Simulation summary

Q: What does PET-OMat-S (machine-learned potential) give for trigonal CdZn5S5Se (space group P3m1) ((10-10)-plane biaxial strain: +0.8%)?
A: The average volume per atom is 21.9 Å^3/atom.

When BAsO4 (I-4) is measured, the volume is 11.26 Å³/atom (diffraction).
Task: estimate the PET-OMat-S (machine-learned potential) result for cristobalite-type boron arsenate (space group I-4).
Answer: average volume per atom 12.0 Å^3/atom